First-principles data

crystal & symmetry & case & functional & remark & result & experiment \\
\hline
Mg$_{2}$Zn$_{4}$Se$_{5}$Te & No. 156 & - & GGA-PBEsol & - & bulk modulus B$_{0}$ 55 GPa & - \\
AgGa$_{2}$BiTe$_{2}$ & No. 119 & - & GGA-PBEsol & - & lowest Γ-point phonon frequency excluding acoustic modes (imaginary reported as negative) 29.93 1/cm & - \\
InGa$_{2}$AlP$_{2}$As$_{2}$ & No. 8 & - & MACE-MPA-0 (machine-learned potential) & - & V/N 24 Å^3/atom & - \\
RbNaZnO$_{2}$ & No. 107 & - & GGA-PBEsol & doubtful & harmonic average of the effective mass of holes over crystal directions 1.973 m0 & - \\
MoRh2 & Cmcm & - & optB88-vdW & - & V/N 14 Å^3/atom & - \\
In$_{4}$GaP$_{4}$As & No. 44 & - & r2SCAN+SOC & - & E$_{form}$ -0.4 eV atom⁻¹ & - \\
AuIrS2 & R-3m & - & GGA-PBEsol & - & Debye temperature derived from elastic moduli 248.7 K & - \\
Cd$_{3}$SnSe$_{4}$ & No. 121 & - & WC & - & V/N 30 Å^3/atom & - \\
AlB$_{3}$SbAs$_{3}$ & No. 6 & - & GGA-PBEsol & - & longitudinal sound velocity v$_{l}$ (polycrystalline) 6.505 km s⁻¹; polycrystalline shear wave velocity 3.986 km s⁻¹; Debye temperature derived from elastic moduli 511.9 K & - \\
r-BN & No. 160 & at 4 GPa & HSE06 hybrid DFT & - & calculated band gap 5.2 eV & BN (3-layer polytype, R3m) at ambient pressure: optical gap 5.95 eV (8 K, micro-photoluminescence) \\
K2LiInBr2Cl4 & P1 & - & GGA-PBEsol & - & E$_{form}$ -1.6 eV atom⁻¹ & - \\
NaTlAu$_{2}$Te$_{2}$ & No. 164 & - & GGA-PBEsol & - & lowest Γ-point phonon frequency excluding acoustic modes (imaginary reported as negative) 10.28 1/cm & - \\
B19 MoRh & - & +4.5% shear strain between [100] and [001] & PET-MAD-S 1.6 (machine-learned potential) & - & E(ε) − E(0) 9.035 meV atom⁻¹; shear stress 4.493 GPa & - \\
Mg$_{3}$Ir$_{2}$RhGa$_{3}$ & No. 189 & - & HSE06 hybrid DFT & - & V/N 15 Å^3/atom & - \\
rocksalt InAs & - & - & r2SCAN meta-GGA & without LO-TO splitting & ω$_{max}$(Γ) 115 1/cm & InAs (F-43m): highest zone-centre phonon 217 cm⁻¹ (at room temperature, by Raman scattering) \\
CdIn$_{2}$Te$_{2}$Se$_{2}$ & No. 5 & - & r2SCAN+D3(BJ) & - & V/N 32 Å^3/atom & - \\
CsLiZrF$_{6}$ & No. 149 & - & r2SCAN+D3(BJ)-ATM & - & E$_{form}$ -3.7 eV atom⁻¹ & - \\
In2Al4P5As & P3m1 & - & GGA-PBEsol & - & E$_{form}$ -0.4 eV atom⁻¹ & - \\
CuZnAs & No. 63 & - & optB88-vdW & - & N(E) within ~0.2 eV of E$_{F}$ 0.334 states/eV per atom & - \\
ScGa$_{2}$AlN$_{4}$ & No. 115 & -3% biaxial strain in the (110) plane, other dimensions held & PBE0 & - & calculated band gap 4.5 eV & - \\
LaPtP & No. 187 & - & PET-OMAD-S (machine-learned potential) & - & G$_{H}$ 54.48 GPa; Young's modulus E in the Hill approximation 142.7 GPa; single-crystal elastic constant C11 229.5 GPa; single-crystal elastic constant C12 113.2 GPa; single-crystal elastic constant C13 80.52 GPa; single-crystal elastic constant C33 151.9 GPa & - \\
Hf$_{2}$FeRh & No. 123 & - & PBEsol+SOC & - & net spin moment 0.2 μB/atom & - \\
Ta3NbC2 & Pm & - & GGA-PBEsol & - & E$_{form}$ -0.6 eV atom⁻¹ & - \\
CaMgScAg$_{3}$ & No. 139 & - & r2SCAN+D3(BJ)-ATM & - & E$_{form}$ -0.2 eV atom⁻¹ & - \\
Ba3HfSnPbO9 & P3m1 & - & r2SCAN meta-GGA & without LO-TO splitting & ω$_{max}$(Γ) 770 1/cm & - \\
Ta3Ga2B2 & Immm & - & HSE12 & - & V/N 13 Å^3/atom & - \\
SnGe & No. 166 & -1% biaxial strain in the (0001) plane & PET-OMat-S (machine-learned potential) & - & E(ε) − E(0) 1.598 meV atom⁻¹; mean in-plane stress σ$_{∥}$ (positive = tensile) -0.853 GPa & - \\
MgZnO$_{2}$ & No. 156 & - & r2SCAN meta-GGA & - & isotropic average of the lattice thermal conductivity tensor at 300 K 45.08 W/(m K); κ$_{L}$ perpendicular to c at 300 K 49.83 W/(m K); lattice thermal conductivity κ$_{L}$ along c at 300 K 35.58 W/(m K); average lattice thermal conductivity of the isotopically pure crystal at 300 K 49.32 W/(m K) & - \\
Mg$_{2}$In & No. 189 & - & GGA-PBEsol & - & E$_{form}$ -0.1 eV atom⁻¹ & - \\
CsNaHgS2 & I-4m2 & - & PET-OMat-S (machine-learned potential) & - & E$_{form}$ -0.8 eV atom⁻¹ & - \\
Nb2Se5 & C2/c & - & GGA-PBEsol & - & mean bond length at the Nb site for 6-fold coordination 2.560 Å & - \\
KSrRhH$_{6}$ & No. 216 & - & GGA-PBEsol & - & G$_{H}$ 20.11 GPa; Young's modulus E in the Hill approximation 50.78 GPa; single-crystal elastic constant C11 64.56 GPa; single-crystal elastic constant C12 21.14 GPa; single-crystal elastic constant C44 19.11 GPa & - \\